Task: estimate the HSE06 hybrid DFT result for CsCuZn<sub>2</sub>Se<sub>3</sub> in P222<sub>1</sub>, No. 17.
Answer: calculated minimum direct band gap 2.84 eV

Task: estimate the r²SCAN+rVV10 result for CsCaBr<sub>2</sub>Cl in I4/mmm, No. 139.
Answer: net magnetization 0.00 μB per atom

As measured, AgNiO2 (2H delafossite, charge-ordered tripled cell, P6322) has an ordered moment of 1.552 μB (for Ni, 4 K, neutron powder diffraction).
Q: What does r2SCAN meta-GGA give for silver nickelate in C2/m, No. 12?
A: The maximum local magnetic moment is 1.43 μ_B, the magnetization is 0.26 T and the absolute value of the spin polarization at E<sub>F</sub> is 100 %.

Q: What does DFT (PBE) give for Cs4HgP2 in R-3m?
A: The V/N is 46.4 Å3/atom.